Experiment gives BaTiS3 (P63/mmc) a volume of 22.92 Å³/atom (diffraction).
Task: estimate the rev-vdW-DF2 result for the barium titanium sulfide BaTiS3 [C2/m].
Answer: volume per atom 23.1 Å³ per atom

As measured, AgSnF6 (P-1) has a volume of 14.73 Å³/atom (diffraction).
Task: estimate the DFT-r2SCAN result for the silver tin fluoride AgSnF6 [P-1] (remark: doubtful: two programs disagree under PBEsol).
Answer: volume per atom 14.6 Å³ per atom

Task: estimate the DFT-PBEsol result for MgZr3N [Pmmm].
Answer: volume per atom 18.6 Å³ per atom

Q: What does DFT (LDA) give for Bi1 Sb1 Te5 [Cm] (-3% uniaxial strain along [010])?
A: The volume per atom is 34.2 Å³ per atom.

Q: What does DFT-PBEsol give for the barium yttrium copper selenide BaYCuSe3 [Cmcm] (-3% biaxial strain in the (001) plane)?
A: The volume per atom is 23.7 Å³ per atom.

Q: What does DFT-r2SCAN give for the palladium copper germanide Pd3Cu2Ge [Cmmm] (-2% uniaxial strain along [010])?
A: The volume per atom is 13.6 Å³ per atom.

Q: What does DFT-r2SCAN give for the zirconium aluminum silicide ZrAl2Si [I4/mmm]?
A: The volume per atom is 16.7 Å³ per atom.

Q: What does DFT-r2SCAN give for ordered Sn0.25Si0.25Ge0.5 [R3m] (-3% biaxial strain in the (0001) plane)?
A: The volume per atom is 23.7 Å³ per atom.

In experiments on unstrained La4 O4 Se3 (Amm2), the volume is 21.02 Å³/atom (298 K, diffraction).
Q: What does DFT (LDA) give for La4 O4 Se3 [Amm2] (-0.8% biaxial strain in the (010) plane)?
A: The volume per atom is 20.0 Å³ per atom.

Task: estimate the BLYP+D3(BJ) result for ordered GaSe0.5S0.5 [P2/m].
Answer: volume per atom 23.1 Å³ per atom

Task: estimate the DFT (LDA) result for Se1 Sn1 Te1 [Pmn21].
Answer: volume per atom 29.2 Å³ per atom

When Cu2ZnSnS4 (I-4) is measured, the volume is 20.02 Å³/atom (293 K, diffraction).
Task: estimate the PET-OMAD-S (machine-learned potential) result for kesterite-type Cu2ZnSnS4.
Answer: volume per atom 19.4 Å³ per atom